- EuCmZrVO6 (space group Cm): DFT-HSE06 sizes of the largest moments within atomic spheres (Eu) 6.70 μB, sizes of the largest moments within atomic spheres (Cm) 6.40 μB, sizes of the largest moments within atomic spheres (V) 1.55 μB
- Y2NiCoO6 (space group R-3): DFT-HSE06 sizes of the largest moments within atomic spheres (Ni) 1.61 μB, sizes of the largest moments within atomic spheres (Co) 1.25 μB
- Ce3Pm4SmN8 (space group R-3m): DFT-HSE06 (remark: 4f moments left out) sizes of the largest moments within atomic spheres (Ce) 0.82 μB
- CdFe3(CO3)4 (space group P1): DFT-HSE06 sizes of the largest moments within atomic spheres (Fe) 3.48 μB
- Na3Ca2WO6 (space group C2/m): DFT-HSE06 sizes of the largest moments within atomic spheres (W) 0.42 μB
- Mn(NO3)2 (space group Pa-3): DFT-HSE06 sizes of the largest moments within atomic spheres (Mn) 4.34 μB
- Zn2FeTaO6 (space group P21/m): DFT-HSE06 sizes of the largest moments within atomic spheres (Fe) 4.07 μB
- CoSnF4 (space group P-1): DFT-HSE06 sizes of the largest moments within atomic spheres (Co) 2.66 μB
- ScTi3S6 (space group P-1): DFT-HSE06 sizes of the largest moments within atomic spheres (Ti) 0.74 μB
- SrBe2MnF8 (space group C2/m): DFT-HSE06 sizes of the largest moments within atomic spheres (Mn) 4.22 μB
- Li2MgFeF6 (space group P1): DFT-HSE06 sizes of the largest moments within atomic spheres (Fe) 3.45 μB
- NiGeO3 (space group R-3): DFT-HSE06 sizes of the largest moments within atomic spheres (Ni) 1.71 μB
- MnTiSb2O8 (space group Cmmm): DFT-HSE06 sizes of the largest moments within atomic spheres (Mn) 4.21 μB
- Cu2PO4 (space group P-1): DFT-HSE06 sizes of the largest moments within atomic spheres (Cu) 0.78 μB
- C3H7MnNO7 (space group P212121): DFT-HSE06 sizes of the largest moments within atomic spheres (Mn) 4.25 μB
- La2CoTiO6 (space group P21/c): DFT-HSE06 sizes of the largest moments within atomic spheres (Co) 2.62 μB; vs expt.: ordered moment = 2.88 μB (for Co, 1.5 K, neutron powder diffraction)
- Ba2CuPtO6 (space group P-3m1): DFT-HSE06 sizes of the largest moments within atomic spheres (Cu) 1.00 μB, sizes of the largest moments within atomic spheres (Pt) 0.40 μB, sizes of the largest moments within atomic spheres (O) 0.23 μB
- Li4AlCr3O8 (space group P-1): DFT-HSE06 sizes of the largest moments within atomic spheres (Cr) 2.44 μB
- MgV2Cl6 (space group C2/m): DFT-HSE06 sizes of the largest moments within atomic spheres (V) 2.49 μB
- Li2MnSnBr6 (space group R3): DFT-HSE06 sizes of the largest moments within atomic spheres (Mn) 4.56 μB
- NiFeO3 (space group R3): DFT-HSE06 sizes of the largest moments within atomic spheres (Fe) 3.92 μB, sizes of the largest moments within atomic spheres (Ni) 1.67 μB
- BaCoCm2O5 (space group Immm): DFT-HSE06 sizes of the largest moments within atomic spheres (Cm) 6.39 μB, sizes of the largest moments within atomic spheres (Co) 2.49 μB
- BaNiPuO6 (space group P21/c): DFT-HSE06 sizes of the largest moments within atomic spheres (Pu) 1.30 μB, sizes of the largest moments within atomic spheres (Ni) 0.91 μB, sizes of the largest moments within atomic spheres (O) 0.18 μB
- C20H28CoNa2O26 (space group P-1): DFT-HSE06 sizes of the largest moments within atomic spheres (Co) 2.65 μB